DFT results

Q: What does r2SCAN give for trigonal Rb3RaH5 [P-3m1]?
A: The V/N is 25.3 Å^3/atom.

Q: What does VASP (PBEsol, Makov-Payne) give for vacant four-coordinate lattice site next to La in HfO2 at a chemical potential offset Δμ(O) = −2 eV?
A: The first-electron trap depth is 1.51 eV, the lattice relaxation energy for the first electron is 0.984 eV and the correlation energy (U) is 0.544 eV.

Task: estimate the VASP (PBEsol) result for ZnO doped to 10^20.4 cm⁻³ with lithium, grown at 1300 °C in 10^0 bar of hydrogen with the anion chemical potential a fraction 1 of the way from the anion-poor to the anion-rich limit, and subsequently annealed at 800 °C (remark: hydrogen from H2 or its compound with the anion, whichever gives it the lower chemical potential).
Answer: electronic chemical potential μe at T = 300 K 0.0263 eV, thermal ionisation energy of the acceptor 0.234 eV, compensating charge density (log10 of the value in cm⁻³) 15.96, log10 dopant solubility [cm^-3] 21.48 and supersaturation (μ − μ_sat) -0.656 eV

Q: What does r2SCAN give for Si: silicon with 1 C and 1 P added, and 3 Si removed, in charge state +1, structure 37b754?
A: The energy difference ΔE with respect to the starting configuration is -0.79 eV.

Task: estimate the r2SCAN result for cubic Rh2BeGe [Fm-3m].
Answer: V/N 12.2 Å^3/atom

Q: What does r2SCAN give for orthorhombic SrAgSF [Cmme]?
A: The ΔHf is -2.28 eV/atom.

Task: estimate the HSE06+D3 result for hexagonal CsCdBr3.
Answer: V/N 33.4 Å^3/atom
As measured, CsCdBr3 (P63mc) has a volume of 34.87 Å³/atom (293 K, diffraction).

Task: estimate the r2SCAN result for tetragonal NdRhSn3 [I4mm].
Answer: theoretical density 8.10 g cm⁻³, energy relative to competing phases 67 meV/atom and total density of states (TDOS) at EF 0.32 per eV per atom

Task: estimate the r2SCAN result for a (201) slab of orthorhombic YbRhGe [Pnma].
Answer: work function Φ 3.44 eV

Q: What does r2SCAN give for orthorhombic HfBH [Cmcm]?
A: The V/N is 9.4 Å^3/atom.

Q: What does HSE06 give for monoclinic Mo2O4(P2O7) [P21/m]?
A: The theoretical energy gap is 3.58 eV.

Task: estimate the r2SCAN result for DyFe2Si2 [I4/mmm] (remark: 4f moments left out).
Answer: magnetization M 1.00 μB per atom

Q: What does r2SCAN give for trigonal Li6O(O2)2 [P-3m1]?
A: The theoretical smallest direct band-gap energy Eg,dir is 3.11 eV.

Q: What does r2SCAN+rVV10 give for cubic Au2Bi [Fd-3m]?
A: The V/N is 21.2 Å^3/atom.
Experiment gives it a volume of 20.87 Å³/atom (diffraction).

Q: What does PBE give for ThCr2Si2-type BaRu2As2?
A: The magnetization M is 0.00 μB per atom.

Q: What does r2SCAN+rVV10 give for a (11-23) slab of hexagonal CaCuAs [P63/mmc]?
A: The surface energy γ is 1.25 J/m2.

Task: estimate the HSE (25% exact exchange in Si, 33% in Ge) result for In-doped Si (10^15.3 cm⁻³) grown at 1100 °C.
Answer: thermal ionisation energy of the acceptor 0.131 eV

Task: estimate the r2SCAN result for Na3WO4I [P63mc].
Answer: V/N 21.8 Å^3/atom

Task: estimate the HSE06+D3 result for orthorhombic ScOBr [Pmmn].
Answer: theoretical energy gap 4.86 eV

Q: What does r2SCAN+rVV10 give for Sc3Te4I [Cm]?
A: The ΔHf is -1.41 eV/atom.

Q: What does PBEsol give for AlInAs2 on GaInAs2 at −1% strain, cation first?
A: The unsigned barrier strain is 1.13 %.

Task: estimate the HSE06 result for orthorhombic ErLuCl6 [Amm2] (remark: 4f levels left out).
Answer: theoretical energy gap 4.92 eV

Q: What does HSE06 give for ZnZrSb2O8 [P2]?
A: The theoretical smallest direct band-gap energy Eg,dir is 4.28 eV.

Q: What does r2SCAN+D4 give for monoclinic Zn2P2S6 [C2/m]?
A: The V/N is 19.9 Å^3/atom.

Task: estimate the RPBE result for a (001) slab of ε-Ag3Sn.
Answer: ΔE_S (RPBE) -0.08 eV

Task: estimate the r2SCAN+rVV10 result for full-Heusler Pd2TiSn.
Answer: ΔHf -0.63 eV/atom

Q: What does r2SCAN give for Ce3Ni4Si4 [I4/mmm]?
A: The largest atom-resolved magnetic moment is 0.94 μB, the magnetization is 0.15 T and the abs((N_↑ − N_↓)/(N_↑ + N_↓)) at EF is 30 %.

Q: What does DD-RSH-CAM, with the vacuum from r2SCAN+rVV10 give for a (110) slab of cubic Zn4Te3Se [P-43m]?
A: The IP (DD-RSH-CAM) is 5.96 eV and the EA (DD-RSH-CAM) is 3.44 eV.

Q: What does r2SCAN+rVV10 give for BiRhTe [Pc]?
A: The theoretical density is 10.04 g cm⁻³, the energy relative to competing phases is 74 meV/atom, the crystal binding energy relative to isolated atoms is 3.99 eV/atom and the total density of states (TDOS) at EF is 0.36 per eV per atom.
Experimentally, BiRhTe (pyrite type) has a density of 10.61 g/cm³ (298 K, X-ray density).

Q: What does r2SCAN give for a (111) slab of orthorhombic SrPdH [Cmcm]?
A: The surface energy γ is 0.47 J/m2.

Task: estimate the r2SCAN result for a (010) slab of orthorhombic Zr2GeAs3 [Pmc21].
Answer: ΔE_ads of hydrogen calculated with this attempt's density functional -0.53 eV

Task: estimate the r2SCAN result for Y3O3SCl [R-3m].
Answer: ΔHf -3.49 eV/atom